Calculated properties

[r2SCANh] B2 cesium auride: calculated band gap = 1.6 eV; vs measured: optical gap 2.6 eV (optical absorption)
[r²SCAN] Cu2W5V3 (space group P4mm): calculated band gap = 0.0 eV
[r²SCAN] ClO2F (chloryl fluoride) (space group P2_12_12_1): calculated band gap = 4.1 eV
[r²SCAN] Hf3CrN5 (space group Cmcm): calculated band gap = 0.9 eV
[r²SCAN] NiPd4 (space group P-3m1): calculated band gap = 0.0 eV
[r2SCAN+U] Fe4ZnCuO8 (space group F-43m): calculated band gap = 0.4 eV
[HSE] V3SrNSe4 (space group P2/m): calculated band gap = 0.7 eV
[r²SCAN] Al3Mo2 (space group P-3m1), spin-restricted: calculated band gap = 0.0 eV